Calculated properties

At the r2SCAN meta-GGA level, Ga₄SnSb₂Se (#121) shows a lattice thermal conductivity along a at 300 K by the Boltzmann equation in r2SCAN of 10.33 W/(m K), a lattice thermal conductivity along b at 300 K by the Boltzmann equation in r2SCAN of 10.33 W/(m K), a lattice thermal conductivity along c at 300 K by the Boltzmann equation in r2SCAN of 8.71 W/(m K), a free path beyond which half of the heat is carried at 300 K by the Boltzmann equation in r2SCAN of 129.2 nm, a mean lattice thermal conductivity with one isotope of each element at 300 K by the Boltzmann equation in r2SCAN of 9.96 W/(m K) and a share of the heat-carrying phonons' scattering that is by four-phonon collisions at 300 K by the Boltzmann equation in r2SCAN of 11.6 %. At the r2SCAN+rVV10 level, Ag₂MgSiTe₄ (#82) shows a lattice thermal conductivity along a at 300 K by the Boltzmann equation in r2SCAN of 0.93 W/(m K), a lattice thermal conductivity along b at 300 K by the Boltzmann equation in r2SCAN of 0.93 W/(m K), a lattice thermal conductivity along c at 300 K by the Boltzmann equation in r2SCAN of 0.83 W/(m K), a free path beyond which half of the heat is carried at 300 K by the Boltzmann equation in r2SCAN of 37.3 nm, a mean lattice thermal conductivity with one isotope of each element at 300 K by the Boltzmann equation in r2SCAN of 0.91 W/(m K) and a share of the heat-carrying phonons' scattering that is by four-phonon collisions at 300 K by the Boltzmann equation in r2SCAN of 27.3 %. According to r2SCAN meta-GGA, Sr2MgWO6 (I4/m) has a lattice thermal conductivity along a at 300 K by the Boltzmann equation in r2SCAN of 2.54 W/(m K), a lattice thermal conductivity along b at 300 K by the Boltzmann equation in r2SCAN of 2.54 W/(m K), a lattice thermal conductivity along c at 300 K by the Boltzmann equation in r2SCAN of 3.10 W/(m K), a free path beyond which half of the heat is carried at 300 K by the Boltzmann equation in r2SCAN of 2.9 nm, a mean lattice thermal conductivity with one isotope of each element at 300 K by the Boltzmann equation in r2SCAN of 2.75 W/(m K) and a share of the heat-carrying phonons' scattering that is by four-phonon collisions at 300 K by the Boltzmann equation in r2SCAN of 18.2 %. At the r2SCAN meta-GGA level, AcSb (#225) shows a lattice thermal conductivity along a at 300 K by the Boltzmann equation in r2SCAN of 11.63 W/(m K), a lattice thermal conductivity along b at 300 K by the Boltzmann equation in r2SCAN of 11.63 W/(m K), a lattice thermal conductivity along c at 300 K by the Boltzmann equation in r2SCAN of 11.63 W/(m K), a free path beyond which half of the heat is carried at 300 K by the Boltzmann equation in r2SCAN of 55.7 nm, a mean lattice thermal conductivity with one isotope of each element at 300 K by the Boltzmann equation in r2SCAN of 11.66 W/(m K) and a share of the heat-carrying phonons' scattering that is by four-phonon collisions at 300 K by the Boltzmann equation in r2SCAN of 15.0 %. According to r2SCAN meta-GGA, NaZnAs (P4/nmm) has a lattice thermal conductivity along a at 300 K by the Boltzmann equation in r2SCAN of 3.09 W/(m K), a lattice thermal conductivity along b at 300 K by the Boltzmann equation in r2SCAN of 3.09 W/(m K), a lattice thermal conductivity along c at 300 K by the Boltzmann equation in r2SCAN of 1.70 W/(m K), a free path beyond which half of the heat is carried at 300 K by the Boltzmann equation in r2SCAN of 7.9 nm, a mean lattice thermal conductivity with one isotope of each element at 300 K by the Boltzmann equation in r2SCAN of 2.64 W/(m K) and a share of the heat-carrying phonons' scattering that is by four-phonon collisions in r2SCAN at 300 K of 11.1 %. According to r2SCAN meta-GGA, Mg₂Ge₂As₃P (#5) has a lattice thermal conductivity along a at 300 K by the Boltzmann equation in r2SCAN of 15.18 W/(m K), a lattice thermal conductivity along b at 300 K by the Boltzmann equation in r2SCAN of 13.88 W/(m K), a lattice thermal conductivity along c at 300 K by the Boltzmann equation in r2SCAN of 13.56 W/(m K), a free path beyond which half of the heat is carried at 300 K by the Boltzmann equation in r2SCAN of 175.1 nm, a mean lattice thermal conductivity with one isotope of each element at 300 K by the Boltzmann equation in r2SCAN of 14.56 W/(m K) and a share of the heat-carrying phonons' scattering that is by four-phonon collisions at 300 K by the Boltzmann equation in r2SCAN of 7.6 %. According to r2SCAN meta-GGA, Nd₃AuO (#63) (remark: without scattering by electrons; metallic, and in good metals electrons carry most of the heat; the lattice part leaves out scattering by electrons, so may be too high) has a lattice thermal conductivity along a at 300 K by the Boltzmann equation in r2SCAN of 2.43 W/(m K), a lattice thermal conductivity along b at 300 K by the Boltzmann equation in r2SCAN of 1.25 W/(m K), a lattice thermal conductivity along c at 300 K by the Boltzmann equation in r2SCAN of 1.57 W/(m K), a mean lattice thermal conductivity with one isotope of each element at 300 K by the Boltzmann equation in r2SCAN of 1.76 W/(m K) and a lattice thermal conductivity in its best direction at 300 K by the Boltzmann equation in r2SCAN of 2.43 W/(m K). According to r2SCAN+rVV10, Ba₄SiAs₄ (#218) has a lattice thermal conductivity along a at 300 K by the Boltzmann equation in r2SCAN of 1.44 W/(m K), a lattice thermal conductivity along b at 300 K by the Boltzmann equation in r2SCAN of 1.44 W/(m K), a lattice thermal conductivity along c at 300 K by the Boltzmann equation in r2SCAN of 1.44 W/(m K), a free path beyond which half of the heat is carried at 300 K by the Boltzmann equation in r2SCAN of 71.0 nm, a mean lattice thermal conductivity with one isotope of each element at 300 K by the Boltzmann equation in r2SCAN of 1.45 W/(m K) and a share of the heat-carrying phonons' scattering that is by four-phonon collisions at 300 K by the Boltzmann equation in r2SCAN of 2.9 %. Measurements on Y2Si2O7 (C2/m) find a thermal conductivity of 6.3 W/(m K) (polycrystal, 295 K, steady-state thermoreflectance). At the r2SCAN meta-GGA level, β-YPS shows a lattice thermal conductivity along a at 300 K by the Boltzmann equation in r2SCAN of 10.77 W/(m K), a lattice thermal conductivity along b at 300 K by the Boltzmann equation in r2SCAN of 6.03 W/(m K), a lattice thermal conductivity along c at 300 K by the Boltzmann equation in r2SCAN of 8.26 W/(m K), a free path beyond which half of the heat is carried at 300 K by the Boltzmann equation in r2SCAN of 35.8 nm, a mean lattice thermal conductivity with one isotope of each element at 300 K by the Boltzmann equation in r2SCAN of 8.36 W/(m K) and a share of the heat-carrying phonons' scattering that is by four-phonon collisions at 300 K by the Boltzmann equation in r2SCAN of 16.3 %. At the r2SCAN+rVV10 level, In₂GeTe (#122) shows a lattice thermal conductivity along a at 300 K by the Boltzmann equation in r2SCAN of 5.61 W/(m K), a lattice thermal conductivity along b at 300 K by the Boltzmann equation in r2SCAN of 5.61 W/(m K), a lattice thermal conductivity along c at 300 K by the Boltzmann equation in r2SCAN of 4.88 W/(m K), a free path beyond which half of the heat is carried at 300 K by the Boltzmann equation in r2SCAN of 93.5 nm, a mean lattice thermal conductivity with one isotope of each element at 300 K by the Boltzmann equation in r2SCAN of 5.43 W/(m K) and a share of the heat-carrying phonons' scattering that is by four-phonon collisions at 300 K by the Boltzmann equation in r2SCAN of 22.9 %. According to r2SCAN meta-GGA, Cu2ZrSe2S (C2/m) has a lattice thermal conductivity along a at 300 K by the Boltzmann equation in r2SCAN of 1.55 W/(m K), a lattice thermal conductivity along b at 300 K by the Boltzmann equation in r2SCAN of 2.07 W/(m K), a lattice thermal conductivity along c at 300 K by the Boltzmann equation in r2SCAN of 1.14 W/(m K), a free path beyond which half of the heat is carried at 300 K by the Boltzmann equation in r2SCAN of 36.8 nm, a mean lattice thermal conductivity with one isotope of each element at 300 K by the Boltzmann equation in r2SCAN of 1.62 W/(m K) and a share of the heat-carrying phonons' scattering that is by four-phonon collisions at 300 K by the Boltzmann equation in r2SCAN of 14.3 %. At the r2SCAN meta-GGA level, Gd3FeO6 (Cmc21) (remark: without scattering by spins) shows a lattice thermal conductivity along a at 300 K by the Boltzmann equation in r2SCAN of 4.38 W/(m K), a lattice thermal conductivity along b at 300 K by the Boltzmann equation in r2SCAN of 3.73 W/(m K), a lattice thermal conductivity along c at 300 K by the Boltzmann equation in r2SCAN of 5.95 W/(m K), a mean lattice thermal conductivity with one isotope of each element at 300 K by the Boltzmann equation in r2SCAN of 4.70 W/(m K) and a lattice thermal conductivity in its best direction at 300 K by the Boltzmann equation in r2SCAN of 5.95 W/(m K).